Calculated properties

| Compound | Space group | Theory | Atomic volume [Å^3/atom] | measured |
|---|---|---|---|---|
| PtAs | P63/mmc | PET-MAD-S 1.6 (machine-learned potential) | 18 | - |
| PdAuSb₄ | P4/mmm | rMS-RPBEl | 25 | - |
| Sc₃Co₂RhPt₆ | C2/m | r2SCAN | 15 | - |
| Hg₂Zn₄S₂Te₃Se | Cm | PBEsol | 26 | - |
| ordered Sb₂S₀.₅Te₂.₅ | Cm | r2SCAN+D4 | 32 | - |
| Co₃AgCu₂ | Pm | HSE06 | 13 | - |
| Li₄NpO₅ | I4/m | r2SCAN | 10 | - |
| CsAgO | I4/mmm | r2SCAN+D3(BJ) | 26 | volume = 26.96 Å³/atom (diffraction) |